## LaNbO4 in I41/a, +1.5% biaxial strain in the (001) plane
PBEsol results
computed energy band gap: 4.10 eV
measured: unstrained LaNbO4 (monoclinic fergusonite, C2/c): band gap = 4.35 eV (powder, UV-vis diffuse reflectance)

## Cu2NF in P-4m2, (001) in-plane biaxial strain of +3%, no out-of-plane cell relaxation
PBE results
remark: doubtful
elastic strain energy: 12.07 meV atom⁻¹

## lithium formate monohydrate (LiCH3O3), (001) plane strained biaxially by -1.5%
optB88-vdW results
remark: doubtful
orientationally averaged effective hole mass (harmonic average): 4.886 m_e

## ordered W0.5Mo0.5O3 in P21/m
LDA results
remark: doubtful: it includes the strain energy of another functional's geometry
heat of formation: -2.33 eV per atom

## SnReSe4 in P-6m2, strained +2.4% in shear between [11-20] and [1-100]
optB88-vdW results
density of states within about 0.2 eV of the Fermi energy: 0.561 states/eV per atom
elastic strain energy: 1.024 meV atom⁻¹
shear component of the stress tensor: 0.573 GPa

## ordered Hg0.5Zn0.5S in P63mc, at p = 4.5 GPa
r2SCAN results
relative volume variation: -5.882 %

## Cs2CaSnBr6 in P4/mmm, at p = 2 GPa
PBE results
relative volume variation: -8.124 %

## ordered Mg0.25Cd0.25Zn0.5S in P3m1, (0001) plane strained biaxially by -0.75%
r2SCAN results
a-axis length: 3.907 angstrom
unit cell dimension c: 13.03 angstrom
theoretical density: 3.815 g/cm^3
mean nearest-neighbor separation: 2.370 angstrom
shortest Mg–neighbor distance in the first coordination shell: 2.412 angstrom
distance from magnesium to the furthest atom in its first coordination sphere: 2.451 angstrom

## Pb2Bi in P6/mmm
LDA results
remark: doubtful
density of states within about 0.2 eV of the Fermi energy: 0.713 states/eV per atom
average band velocity magnitude at E_F: 8.972 10⁵ m/s

## NaCu4Sb2 in R-3m
PBE results
density of states within about 0.2 eV of the Fermi energy: 0.260 states/eV per atom

## monoclinic lithium zirconate in C2/c
PBE results
mean atomic volume: 10.4 A^3/atom

## ordered SnSe1.5S0.5 in Cm
SevenNet-l3i5+D3(BJ) (machine-learned potential) results
bulk modulus K: 30 GPa

## TiNi15Al4 in P4/mmm, (110) in-plane biaxial strain of +1.5%, no out-of-plane cell relaxation
PET-OMat-S (machine-learned potential) results
elastic strain energy: 6.606 meV atom⁻¹
average in-plane stress (tensile positive): 6.083 GPa

## ordered InSe0.75S0.25 in P3m1
PBE+D3(BJ) results
computed energy band gap: 0.37 eV

## BaSrHfZrO6 in F-43m
LAK results
electron band mass: 0.53 m_e

## calcium zirconate in Cm
GLLB-SC results
remark: doubtful
orientationally averaged effective hole mass (harmonic average): 3.628 m_e

## wurtzite cadmium oxide, (11-20) plane strained biaxially by +1%
PET-OMat-S (machine-learned potential) results
remark: without LO-TO splitting
highest Γ-point phonon frequency: 425 cm-1
measured: unstrained CdO (rocksalt, Fm-3m): highest zone-centre phonon = 262 cm⁻¹ (infrared measurements)

## gamma-cobalt orthosilicate, (001) plane strained biaxially by -1.5%
LDA results
remark: doubtful: the average over energy may be far from the value at the Fermi level itself, and can even change the other way
density of states within about 0.4 eV of the Fermi energy: 0.565 states/eV per atom

## LaB2 in P6/mmm, (11-20) plane strained biaxially by -1.5%
PBE results
remark: doubtful
elastic strain energy: 5.198 meV atom⁻¹

## zinc oxide, -0.8% [1-100] uniaxial strain
PBE results
computed energy band gap: 0.73 eV
measured: unstrained ZnO (P63mc): band gap = 3.4 eV (298 K)

## ZrMoS4, nanosheet, ε_biax = +1.2% in plane
GFN1-xTB (tight binding) results
computed direct gap E_g,dir: 0.276 eV

## ordered In0.5GaAl0.5O3 in Cm, ε = -3% along [100], all other strain components zero
PBE results
mean nearest-neighbor separation: 1.886 angstrom
shortest Al–neighbor distance in the first coordination shell: 1.883 angstrom
distance from aluminum to the furthest atom in its first coordination sphere: 2.075 angstrom

## Ga2AlPAs2 in Imm2, (001) plane strained biaxially by -1%
HSE06@PBE results
computed direct gap E_g,dir: 1.892 eV

## Ti2PdZn in P4/mmm
MACE-MPA-0 (machine-learned potential) results
mean atomic volume: 15.8 A^3/atom

## B2 TaRu in Pm-3m
PBE results
remark: without LO-TO splitting
highest Γ-point phonon frequency: 136 cm-1

## Sb3Ga3P2As4 in Cm
PBEsol results
theoretical density: 5.528 g/cm^3
mean nearest-neighbor separation: 2.485 angstrom
a-axis length: 15.22 angstrom
b lattice parameter: 3.998 angstrom
unit cell dimension c: 9.692 angstrom
conventional-cell β: 107.6 deg

## fluorite-type LuH2 in Fm-3m, +1% biaxial strain in the (111) plane
CHGNet 0.3.0 (machine-learned potential) results
frequency of the lowest Γ-point optical mode (negative values denote imaginary frequencies): 469.9 cm-1

## Tb3FeB7 in Cmcm
PBE results
remark: 4f levels left out
computed band gap on the k-point mesh, which may exceed the true gap (0 if below 0.1 eV): 0.00 eV

## PbHgSSe in Pmm2
PET-OMat-S (machine-learned potential) results
mean atomic volume: 28.5 A^3/atom

## BeGeP2 in R3m
PBEsol results
heat of formation: -0.18 eV per atom

## rutile (titanium dioxide), (001) plane strained biaxially by +1%
AM05 results
elastic strain energy: 1.996 meV atom⁻¹
average in-plane stress (tensile positive): 3.426 GPa

## Y4BiAsO4 in C2/m, -4.5% [010] uniaxial strain
vdW-DF results
density of states within about 0.2 eV of the Fermi energy: 0.147 states/eV per atom
elastic strain energy: 11.93 meV atom⁻¹
uniaxial normal stress (compression negative): -4.136 GPa